Simulation summary

According to LDA, Li2PtIn [F-43m, cubic] has a theoretical bandgap of 0.00 eV. According to WC, CrSn2 [P6_422, hexagonal] (remark: not the ground state; doubtful) has a spin polarization near the Fermi level of 8.43 %. At the MACE-MPA-0+D3(BJ) (machine-learned potential) level, rhombohedral BaTiO3 shows a mean atomic volume of 13.1 Å³/atom. In the lab, BaTiO3 (R3m) shows a volume of 12.85 Å³/atom (diffraction). At the GW (G0W0@PBE) level, LiInS2 [P3m1] shows a theoretical smallest direct gap of 1.950 eV. In experiments on LiInS2 (Pna21), the band gap is 3.56 eV (298 K). According to vdW-DF2, W4S7Te [Cm, monoclinic] (-0.8% uniaxial deformation along [100]) has a theoretical smallest direct gap of 1.546 eV. At the PBE+U level, LiV2O4 [Imma] shows a mean atomic volume of 10.5 Å³/atom. In experiments on LiV2O4 (Fd-3m), the volume is 10.00 Å³/atom (295 K, diffraction). According to HSE06, Zn2PCl [P3m1] (-0.75% biaxial strain in the (0001) plane) has a theoretical bandgap of 0.40 eV. According to LDA, PbGe5 [I-4m2, tetragonal] has a lowest q = 0 optical phonon frequency ν_opt (minus sign if imaginary) of 47.38 cm^-1. According to PBE, CaMgTa2N4 [I-4m2, tetragonal] (under biaxial strain of -2.25% in the (001) plane) has a strain component in the direction normal to (001) of 0.980 %. According to HSE06@PBE, KHF2 [I4/mcm, tetragonal] has a theoretical bandgap of 9.80 eV. At the HSE06@PBE level, HfSnSSe3 [P3m1, trigonal] (under biaxial strain of +1.5% in the (0001) plane) shows a theoretical smallest direct gap of 1.769 eV. According to PBE, a freestanding sheet of AgTa2S4 has a theoretical bandgap of 0.00 eV. At the PBEsol level, Y2InGaO6 [R3, rhombohedral] (at 16 gigapascals) shows an electron effective mass m* of 0.37 m_0. According to HSE03, a freestanding sheet of PbO (uniaxially strained in-plane by +2.4%, normal to a shortest lattice vector) has a theoretical bandgap of 3.50 eV. At the PBE level, PdNi3Si4 [Pm, monoclinic] (under biaxial strain of +1.5% in the (100) plane) shows a mean atomic volume of 13.2 Å³/atom. According to CHGNet 0.3.0 (machine-learned potential), Sc3AlN4 [Cmmm, orthorhombic] (+1% uniaxial deformation along [001]) has a mean atomic volume of 10.8 Å³/atom. At the PBEsol level, Zr2Ti2NbN5 [Immm] (at 8 GPa) shows a mean atomic volume of 10.3 Å³/atom. According to HSE06@PBE, HfO2 [P42/nmc] (+0.75% biaxial strain in the (001) plane) has a theoretical bandgap of 6.45 eV. In the lab, unstrained HfO2 (phase not stated) shows a band gap of 5.9 eV. According to PET-MAD-S 1.6 (machine-learned potential), alpha-SnTe has a mean atomic volume of 32.6 Å³/atom. In the lab, SnTe (Fm-3m) shows a volume of 31.11 Å³/atom (diffraction). At the PBE level, Ti3Co3Ge2Si [P-6] (+3% biaxial strain in the (10-10) plane, other dimensions held) (remark: doubtful) shows a strain energy per atom of 26.16 meV per atom. At the PBE level, CaTi2O5 [Pmmn, orthorhombic] (at 10 gigapascals) shows an electron effective mass m* of 0.98 m_0. According to PBE, In3PAsSb [Cm, monoclinic] (under biaxial strain of +1.2% in the (100) plane) has a strain energy per atom of 2.613 meV per atom and a mean in-plane stress (negative in compression) of 1.102 GPa. According to r2SCAN+rVV10, CdMgSn2O6 [R3, rhombohedral] has a theoretical bandgap of 2.17 eV. At the r2SCAN+rVV10 level, ZrWSe2Te2 [P2/m] shows a theoretical bandgap of 0.00 eV.